First-principles data

Q: What does DFT (r2SCAN) give for monoclinic AlScLu2O6 (C2/m) (-3% uniaxial strain along [010])?
A: The volume per atom is 10.9 A^3/atom.

Task: estimate the DFT (LDA) result for orthorhombic Np2KTe6 (Immm).
Answer: electronic density of states near the Fermi level (within about 0.2 eV) 2.269 states/eV per atom, spin polarization near the Fermi level 94.38 % and largest local spin magnetic moment μ_spin 3.326 μ_B

Q: What does HSE12 give for monoclinic In5Cu2Ag (Cm) (remark: doubtful: the k-mesh, or the interpolation on it, may be too coarse)?
A: The electronic density of states near the Fermi level (within about 0.2 eV) is 0.275 states/eV per atom.

Q: What does PET-MAD-S 1.6 (machine-learned potential) give for cubic Cu4AuHf (F-43m)?
A: The volume per atom is 13.5 A^3/atom.

Task: estimate the rev-vdW-DF2 result for rhombohedral ordered Sn0.5Ge1.5O3 (R3).
Answer: c33 22.87 GPa, c44 6.99 GPa and ν (Hill average) 0.266

Q: What does r2SCAN+rVV10 give for rhombohedral PdSe (R-3m)?
A: The heat of formation is -0.24 eV per atom.

Q: What does DFT (LDA) give for tetragonal SnWSr4O8 (P4/mmm) (+4.5% uniaxial strain along [100])?
A: The electronic density of states near the Fermi level (within about 0.4 eV) is 0.243 states/eV per atom.

Q: What does TM give for trigonal CoIrRu (P3m1) (remark: doubtful: it includes the strain energy of another functional's geometry)?
A: The heat of formation is 0.05 eV per atom.

Q: What does MACE-MPA-0 (machine-learned potential) give for rhombohedral SnIr3Ca2 (R-3m)?
A: The bulk modulus K is 131 GPa.

Q: What does WC give for hexagonal PdBaO3 (P63/mmc) (remark: doubtful)?
A: The directionally averaged hole effective mass (harmonic mean) is 3.041 m_e.

Q: What does DFT (r2SCAN) give for rhombohedral In2Li3 (R-3m) (+1% biaxial strain in the (0001) plane, other dimensions held)?
A: The electronic density of states near the Fermi level (within about 0.2 eV) is 0.204 states/eV per atom, the E(ε) − E(0) is 0.803 meV per atom and the mean in-plane stress σ∥ (positive = tensile) is 1.049 GPa.

Task: estimate the DFT (LDA) result for cubic CoFeMoGe (F-43m).
Answer: calculated E_gap 0.00 eV

Task: estimate the mBEEF result for Cs6RbKAu4P4 (Cm).
Answer: directionally averaged hole effective mass (harmonic mean) 1.307 m_e

Q: What does rev-vdW-DF2 give for C5N4 (R3c) (at 1 GPa)?
A: The volume per atom is 13.0 A^3/atom.

Task: estimate the DFT-PBEsol result for orthorhombic IrSi.
Answer: reflectance R at λ = 589 nm 38.92 %, n at 589 nm 3.983, extinction coefficient at 589 nm 1.119, n at 193 nm 2.783 and extinction coefficient at 193 nm 2.291

Task: estimate the DFT-PBEsol result for θ-Al2O3 (remark: doubtful: the differences between the cells may be largely numerical noise or rounding).
Answer: me* 0.37 m_e

Task: estimate the DFT (r2SCAN) result for monoclinic AuOF (C2/m).
Answer: electronic density of states near the Fermi level (within about 0.2 eV) 0.729 states/eV per atom

Task: estimate the hybrid DFT (HSE06) result for BaZrPbO5 (C2/c) (+0.5% biaxial strain in the (100) plane).
Answer: longest Pb–neighbour distance in the first coordination sphere 2.050 Å and out-of-plane strain normal to (100) -0.181 %

Task: estimate the DFT-PBEsol result for Li2SrGeSe4 (I-42m) (at 0.5 GPa).
Answer: directionally averaged hole effective mass (harmonic mean) 0.566 m_e and optical transition energy (median) 5.154 eV

Task: estimate the DFT-PBEsol result for tetragonal MnMg3N2O (P4/mmm).
Answer: volume per atom 10.7 A^3/atom

Q: What does M08-HX give for trigonal ZnO (P3m1) (+3.6% biaxial strain in the (0001) plane, other dimensions held)?
A: The calculated direct band gap is 5.633 eV and the optical transition energy (median) is 13.87 eV.
Experimentally, unstrained ZnO (P63mc) has a band gap of 3.2 eV (300 K).

Q: What does DFT-PBEsol give for tetragonal AuPdYb2Sb2 (P-4m2)?
A: The volume per atom is 23.8 A^3/atom.

Task: estimate the DFT (LDA) result for tetragonal Zn2AuTi (P4/mmm).
Answer: electronic density of states near the Fermi level (within about 0.2 eV) 0.939 states/eV per atom and mean magnitude of the group velocity on the Fermi surface 3.535 10⁵ m/s

Task: estimate the hybrid DFT (HSE06) result for monoclinic WZrS3Se (Pm) (+4.5% uniaxial strain along [001], other dimensions held).
Answer: electronic density of states near the Fermi level (within about 0.2 eV) 0.292 states/eV per atom

Q: What does DFT (r2SCAN) give for orthorhombic Cu2Sr2O5 (Pbam) (-2% uniaxial strain along [001])?
A: The a-axis length is 5.513 Å, the lattice parameter b is 10.98 Å, the lattice parameter c is 3.629 Å, the ρ is 5.781 g/cc, the average nearest-neighbor distance is 2.018 Å and the shortest O nearest-neighbour distance is 1.847 Å.
Experiment gives Cu2Sr2O5 (Pbam) a = 5.424, b = 10.837, c = 3.731 Å (powder X-ray diffraction, on the paper's own axes).

Q: What does SevenNet-l3i5 (machine-learned potential) give for tetragonal SnCdP2 (P-4m2) (remark: without LO-TO splitting)?
A: The maximum zone-center phonon frequency (no LO-TO splitting) is 291 cm^-1.

Task: estimate the HSE06+D3(BJ) result for trigonal Y2GeBr2 (P-3m1) (remark: doubtful: it includes the strain energy of another functional's geometry).
Answer: heat of formation -1.81 eV per atom

Task: estimate the DFT (r2SCAN) result for Mo4InAlC2 (P-6m2).
Answer: ρ 8.194 g/cc, average nearest-neighbor distance 2.306 Å, a-axis length 3.062 Å, lattice parameter c 13.72 Å and Mo-site bond length averaged over the 3 nearest neighbours 2.119 Å

Task: estimate the HSE06+D3(BJ) result for h-W2N3 (at 6 GPa).
Answer: volume per atom 10.3 A^3/atom

Task: estimate the DFT (r2SCAN) result for ZnAlInS2Te2 (C2).
Answer: calculated direct band gap 1.406 eV

Task: estimate the DFT-PBEsol result for trigonal ScMgNaI6 (P312).
Answer: bulk modulus K 16 GPa

Q: What does DFT (r2SCAN) give for tetragonal Pd8Fe (I4/mmm) (no spin)?
A: The electronic density of states near the Fermi level (within about 0.4 eV) is 1.792 states/eV per atom and the E − EFM (reference started ferromagnetic) is 2631 meV per Fe atom.